DFT results

1. IrRuW₂O₈ in No. 35: PET-OMat-S (machine-learned potential) mean atomic volume 11 Å³/atom
2. 8H-zinc sulphide, at 4 GPa: GGA-PBEsol mean atomic volume 18 Å³/atom; vs experimental value: ZnS (8-layer polytype, P63mc) at ambient pressure: volume 19.71 Å³/atom (diffraction)
3. L12 Ir₃Ta: MACE-MPA-0 (machine-learned potential) mean atomic volume 15 Å³/atom; vs experimental value: volume 14.67 Å³/atom (diffraction)
4. CdAl₂Se₄ (cadmium aluminum selenide) in No. 227: MACE-MPA-0+D3(BJ) (machine-learned potential) mean atomic volume 22 Å³/atom; vs experimental value: CdAl2Se4 (I-4): volume 25.20 Å³/atom (diffraction)
5. A-type lanthana: r²SCAN mean atomic volume 16 Å³/atom; vs experimental value: La2O3 (Ia-3): volume 18.62 Å³/atom (diffraction)
6. In6Se7 in P21/m: GGA-PBEsol mean atomic volume 25 Å³/atom; vs experimental value: In6Se7 (P21): volume 25.55 Å³/atom (diffraction)
7. SrSe₂ in No. 139: r²SCAN mean atomic volume 31 Å³/atom
8. Ga4As2NSb in Pm: GGA-PBE mean atomic volume 22 Å³/atom
9. NiAuSn8 in C222: PW91 mean atomic volume 25 Å³/atom
10. GeSiO₄ in No. 164: rigid-ion Morse (force field) mean atomic volume 19 Å³/atom
11. GeSi4 in R3m: GGA-PBEsol mean atomic volume 21 Å³/atom
12. Y₂La₂Si₃ in No. 187, at 4.5 GPa: r²SCAN mean atomic volume 29 Å³/atom
13. TaMoS2Se2 in P-6m2, -1.5% biaxial strain in the (0001) plane: PBE+D3(BJ) mean atomic volume 19 Å³/atom
14. w-boron nitride: r2SCAN+D3(BJ)-ATM mean atomic volume 6 Å³/atom; vs experimental value: BN (F-43m): volume 5.91 Å³/atom (diffraction)
15. CuAgZr₄ in No. 12, +1.5% uniaxial strain along [010]: r²SCAN mean atomic volume 20 Å³/atom
16. NaZnCO3F in P-6m2, at 4 GPa: GGA-PBE mean atomic volume 11 Å³/atom